First-principles data

With DFT (PBE), we obtain for B2 ZnY [Pm-3m, no. 221] a longitudinal speed of sound in a polycrystal of 4.359 km/s, a transverse speed of sound in a polycrystal of 2.448 km/s and an elastic Debye temperature of 286.2 K. When ZnY (Pm-3m) is measured, the Debye temperature is 307 K (from the elastic constants, on a single crystal).
With PET-OMAD-S (machine-learned potential), we obtain for rock-salt zinc monoxide a longitudinal speed of sound in a polycrystal of 6.195 km/s, a transverse speed of sound in a polycrystal of 3.202 km/s and an elastic Debye temperature of 500.2 K. Measurements on ZnO (P63mc) find a longitudinal speed of sound of 6.33 km/s, a transverse speed of sound of 2.84 km/s (293 K) and a Debye temperature of 440 K (calorimetric, adiabatic calorimetry below 20 K).
With DFT (PBEsol), we obtain for HfSTe [F-43m, no. 216] a longitudinal speed of sound in a polycrystal of 3.064 km/s, a transverse speed of sound in a polycrystal of 1.665 km/s and an elastic Debye temperature of 185.1 K.
Calculations on rock-salt stannous telluride (under 6 GPa pressure) with DFT (PBEsol) yield a longitudinal speed of sound in a polycrystal of 4.088 km/s, a transverse speed of sound in a polycrystal of 2.234 km/s and an elastic Debye temperature of 244.1 K. Experimentally, SnTe (Fm-3m) at ambient pressure has a longitudinal speed of sound of 3250 m/s (ultrasonic pulse echo), a transverse speed of sound of 1838 m/s and a Debye temperature of 139 K (high-temperature constant value).
Calculations on cubic zirconium(IV) carbide with PET-OMAD-S (machine-learned potential) yield a longitudinal speed of sound in a polycrystal of 7.873 km/s, a transverse speed of sound in a polycrystal of 4.576 km/s and an elastic Debye temperature of 647.5 K. Measurements on it find a longitudinal speed of sound of 8.24 km/s (298 K) and a Debye temperature of 587 K (diffraction).
Calculations on BaHg intermetallic [Pm-3m, no. 221] with PET-OMAD-S (machine-learned potential) yield a longitudinal speed of sound in a polycrystal of 2.357 km/s, a transverse speed of sound in a polycrystal of 1.312 km/s and an elastic Debye temperature of 133.8 K.
Calculations on half-Heusler RhTiSb with PET-OMAD-S (machine-learned potential) yield a longitudinal speed of sound in a polycrystal of 5.019 km/s, a transverse speed of sound in a polycrystal of 2.529 km/s and an elastic Debye temperature of 318.6 K.
With DFT (PBEsol), we obtain for LiPN2 [I-42d, no. 122] (+1% [100] uniaxial strain) a longitudinal speed of sound in a polycrystal of 9.519 km/s, a transverse speed of sound in a polycrystal of 5.784 km/s and an elastic Debye temperature of 903.4 K.